DFT results

Within DFT-r2SCAN, a 2D sheet of WSeTe (remark: doubtful) is found to have an E_vac − E_VBM of 4.7 eV.
In₂Ga₃AsN₄ (P1, No. 1) (uniaxial strain ε = +1.6% along [001]) was studied in PET-MAD-S 1.6 (machine-learned potential), where its strain energy equals 2.098 meV per atom and its uniaxial tensile stress (negative in compression) equals 2.898 GPa.
Within DFT-PBE, InFe₂GaO₆ (P3̄m1, No. 164) (+0.75% equibiaxial strain in (101̄0)) is found to have a net spin moment of 0.9 μ_B/atom.
Within PBE+D3(BJ), MoSTe (R3m, No. 160) (+1.5% equibiaxial strain in (0001)) (remark: without LO-TO splitting) is found to have a top zone-centre optical mode of 404 cm^-1.
A sheet of SnS2 (+1% uniaxial strain along a shortest lattice vector) was studied in DFT-PBEsol, where its EA equals 5.3 eV.
Within PW91, Al₇P₃Sb₄ (R3m, No. 160) is found to have a harmonic average of the effective mass of holes over crystal directions of 0.258 mₑ.
Within DFT-r2SCAN, a 2D sheet of ordered WSe₁.₅S₀.₅ is found to have a calculated Eg of 1.7 eV.
Within RPBE, alpha-Ti is found to have an electronic density of states near the Fermi level (within about 0.2 eV) of 1.028 states/eV per atom and an average vF of 2.833 10⁵ m/s.
ordered W₀.₅Mo₀.₅S₂ (P3̄m1, No. 164) (-3% equibiaxial strain in (0001)) was studied in PBE0@PBE, where its calculated Eg equals 2.0 eV. Experimentally, unstrained W0.5Mo0.5S2 (alloy, P63/mmc) has a band gap of 1.4 eV (photoluminescence at ambient conditions).
Cd4S3Se (Pmm2) (+1.6% biaxial strain in the (001) plane) was studied in DFT-r2SCAN, where its softest optical mode frequency at q = 0 (negative if unstable) equals 43.62 cm^-1.
Al2AsSb (R3m) (+1.5% biaxial strain in the (0001) plane, other dimensions held) was studied in PBE+D3(BJ) (remark: without LO-TO splitting), where its top zone-centre optical mode equals 352 cm^-1.
cubic CsHgCl₃ (Pm3̄m, No. 221) was studied in PW91, where its electronic density of states near the Fermi level (within about 0.2 eV) equals 0.037 states/eV per atom.